Compound, Symmetry, Case, Method, Mean atomic volume [A^3/atom], expt.
AuAg₂Br₆, #14, -, DFT (r2SCAN), 30.1, -
V₆O₁₃, #12, -, r²SCAN+U+rVV10, 11.4, volume = 11.49 Å³/atom (diffraction)
ReHf₂Li, #225, -, DFT (r2SCAN), 17.5, -
PbFeCo₂, #225, -, DFT (r2SCAN), 14.0, -
Zn₂MgSe₃, #9, -, DFT (r2SCAN), 23.9, -
ordered Mg₂.₅Zn₀.₅N₂, #59, -, DFT (r2SCAN), 12.1, -
Pt₂TlSe₃, #164, -, r²SCAN+rVV10, 23.0, -
gittinsite (ZrCaSi₂O₇), -, -, HSEsol, 12.2, volume = 12.38 Å³/atom (diffraction)
Al₂PbGe₂O₈, #147, -, r²SCAN+rVV10, 14.6, -
K2In2Te3, C2/m, -, r²SCAN+rVV10, 37.2, -
InSbSe, #62, -, rev-vdW-DF2, 29.7, -
Zn₂C, #224, NM calculation, DFT (r2SCAN), 14.7, -
HgGa2Se2, R-3m, -, r²SCAN+D4, 26.8, -
CdZn7Ta8O28, C2, -, r²SCANh, 13.1, -
Co₁₆Si₁₅Bi, #225, -, DFT (r2SCAN), 11.1, -
Sc2IrO6, P42/mnm, -, DFT (r2SCAN), 11.7, -
Pt₃CaAs, #129, -, DFT (r2SCAN), 18.5, -
ZrIr, Cmcm, -, DFT (r2SCAN), 18.3, ZrIr (Pm-3m): volume = 18.26 Å³/atom (diffraction)
In₇CuSi₄F₂₄, #215, -, PBE0, 17.0, -
PtCa₂N₂, #139, -, DFT (r2SCAN), 16.1, -
ZrCrCuS₄, #74, -, DFT (r2SCAN), 18.9, -
IrMg₃O₆, #148, -, r²SCANh, 10.7, -
Ti4WC5, R-3m, -, DFT (r2SCAN), 10.2, -
AlTlTe₂, #140, -, DFT (r2SCAN), 32.0, -